DFT-HSE06 run on Cd2GeSiP4 in I-4 finished: calculated smallest direct gap = 2.088 eV, hole mass (harmonic mean over directions) = 0.276 m_e
GLLB-SC run on AlB2N3 in P63mc finished: calculated smallest direct gap = 7.566 eV
DFT-HSE06 run on ordered InP0.75As0.25 in #38 finished: calculated smallest direct gap = 1.088 eV
GW (G0W0 from PBE) run on GaAl2Sb3 in P3m1, at 4 GPa finished: calculated smallest direct gap = 1.303 eV
evGW0@PBEsol run on RbBa2TaO5 in Immm, -1.6% biaxial strain in the (010) plane finished: calculated smallest direct gap = 5.065 eV
GW (G0W0 from HSE06) run on SrCd4Se2S3 in #71 finished: calculated smallest direct gap = 1.667 eV
DFT-HSE06 run on Na2Ag2ThS4 in #12 finished: calculated smallest direct gap = 2.573 eV
HISS run on ramsdellite TiO2 in #62, pressure: 10 GPa finished: calculated smallest direct gap = 5.226 eV [expt.: TiO2 (anatase, I41/amd) at ambient pressure: smallest direct gap = 3.5 eV]
rev-vdW-DF2 run on akimotoite (MgSiO3) in R-3 finished: calculated smallest direct gap = 6.149 eV [expt.: MgSiO3 (enstatite, Pbca): band gap = 8.8 eV (300 K, normal-incidence specular reflectance)]
TM run on GaTe in #166, uniaxial strain ε = +0.75% along [11-20] finished: calculated smallest direct gap = 0.674 eV [expt.: GaTe (P63/mmc): smallest direct gap = 1.45 eV (film, optical transmission)]
DFT-r2SCAN run on half-Heusler ZrPtPb, keeping the ZrPtSn lattice finished: calculated smallest direct gap = 1.837 eV
DD-RSH-CAM run on rhombohedral Ca3SiO5 in #160, biaxially strained by -3.6% in the (10-10) plane, cell otherwise fixed finished: calculated smallest direct gap = 6.774 eV
rMS-RPBEl run on KClF6 in #148 (remark: doubtful) finished: calculated smallest direct gap = 3.372 eV
mTASK run on SnPbSi2O8 in #35 finished: calculated smallest direct gap = 2.135 eV
evGW@r2SCAN run on ordered In0.75Al0.25Sb in #25 finished: calculated smallest direct gap = 0.814 eV
DD-r2SCANH run on Na2CdSTe in #156, [1-100], [0001] shear strain component = +3.38% finished: calculated smallest direct gap = 2.806 eV
DFT-r2SCAN run on Sc4In3N7 in #166 finished: calculated smallest direct gap = 1.351 eV
r2SCANh run on BaSrBiF in #129 finished: calculated smallest direct gap = 1.551 eV
HISS+SOC run on ordered In0.5Ga2.5BSb4 in #160 (remark: doubtful: the gap is so narrow that the bands may be crossed or inverted) finished: calculated smallest direct gap = 0.058 eV
DFT-HSE06 run on CaMg2Te3 in #71 finished: calculated smallest direct gap = 2.384 eV
DFT-PBEsol run on ordered In0.25Al0.75As0.25Sb0.75 in #8, (001) in-plane biaxial strain of +3% (remark: doubtful: the gap is so narrow that the bands may be crossed or inverted) finished: calculated smallest direct gap = 0.106 eV
TASK run on Sc2S3 in #12, uniaxial strain ε = -0.75% along [010] finished: calculated smallest direct gap = 2.145 eV [expt.: unstrained Sc2S3 (Fddd): band gap = 2.8 eV]
DFT-HSE06 run on Ba2LaAsO6 in C2/m finished: calculated smallest direct gap = 5.697 eV
DFT-HSE06 run on K2PdSe2 in #36, keeping the K2PdS2 lattice finished: calculated smallest direct gap = 2.443 eV
DSH run on ordered Sc0.25Ga0.25Al0.5N in #25, (001) in-plane biaxial strain of +1.5% finished: calculated smallest direct gap = 4.433 eV
SCAN0 run on Al2NP in R3m, -2.4% biaxial strain in the (0001) plane finished: calculated smallest direct gap = 0.927 eV
DFT-r2SCAN run on Cs4BeSb2 in #166, keeping the Cs4BeAs2 lattice finished: calculated smallest direct gap = 1.850 eV
DD-r2SCANH run on Ca3STe2 in #139, keeping the Sr3STe2 lattice finished: calculated smallest direct gap = 3.526 eV
evGW0@r2SCAN run on ordered Sc0.5In0.25Al0.25N in #12 finished: calculated smallest direct gap = 3.215 eV
DD-r2SCANH run on rock-salt MgSe in Fm-3m, -1.5% uniaxial strain along [111] finished: calculated smallest direct gap = 4.291 eV [expt.: unstrained MgSe (zinc blende, F-43m): band gap = 4.05 eV (300 K)]
HLE17 run on orthorhombic BeSiN2 in #33, pressure: 2.5 GPa finished: calculated smallest direct gap = 6.557 eV
HISS+SOC run on Ag2ZnF4 in I-4 finished: calculated smallest direct gap = 4.205 eV, hole mass (harmonic mean over directions) = 5.627 m_e, shear modulus (Hill average) = 2.84 GPa, Young's modulus (Hill average) = 8.21 GPa, elastic constant C11 = 27.80 GPa, elastic constant C12 = 27.17 GPa